Simulation summary

magnesium zinc oxide (MgZn<sub>2</sub>O<sub>3</sub>) [Cm] / PBE / formation energy from the elements: -1.85 eV/atom
tin bismuth gallium selenide (SnBiGaSe<sub>4</sub>), 2D sheet, lattice parameters set to SnBiSbSe<sub>4</sub> values / HSE03 / calculated minimum direct band gap: 0.723 eV
BaSrHfTiO6 [Pmmm] / r²SCAN / calculated electronic band gap: 2.81 eV
wittichenite Cu<sub>3</sub>BiS<sub>3</sub>, -3.6% (100) biaxial strain / PET-OMAD-S+D3(BJ) (machine-learned potential) / total energy per atom referenced to zero strain: 13.20 meV per atom / average in-plane stress (σ<sub>xx</sub> + σ<sub>yy</sub>)/2 (tensile > 0): -3.312 GPa
GeSiO<sub>4</sub> [C222<sub>1</sub>] / PBE / mean atomic volume: 15.2 Å^3/atom
WZ AlAs / HSE06 / calculated minimum direct band gap: 2.565 eV; vs measured: AlAs (cubic, F-43m): smallest direct gap 2.95 eV
tetrataenite (NiFe), +1.5% [001] uniaxial strain / WC / magnetic moment per atom: 1.62 μ_B/atom; vs measured: unstrained Fe0.5Ni0.5 (alloy, Fm-3m): saturation moment per atom 1.69 μB (experimental value quoted from Swartzendruber et al.)
magnesium chromium oxide (MgCr<sub>4</sub>O<sub>8</sub>) [F-43m], FM / PBEsol (remark: doubtful: it includes the strain energy of another functional's geometry) / formation energy from the elements: -2.11 eV/atom
Ni<sub>4</sub>GeAs<sub>8</sub> [I4<sub>1</sub>/a] / PBE / formation energy from the elements: -0.05 eV/atom
indium gallium arsenide (In<sub>3</sub>GaAs<sub>4</sub>) [R3m], +3.6% [0001] uniaxial strain / PBE / cell length a: 4.274 Å / lattice constant c: 43.68 Å / mass per unit volume: 5.147 g/cm^3 / ⟨d<sub>NN</sub>⟩: 2.626 Å / shortest Ga–neighbor distance in the first coordination shell: 2.544 Å / longest center-to-vertex distance in the Ga coordination polyhedron: 2.596 Å
CsLuC<sub>2</sub>O<sub>6</sub> [C2/c], under 10 GPa pressure / PBE+D3(BJ) / electron effective mass: 1.45 m0
cubic K<sub>3</sub>Bi, -1% [110] uniaxial strain / SevenNet-l3i5+D3(BJ) (machine-learned potential) / lowest zone-centre optic mode frequency (negative when imaginary): 62.86 1/cm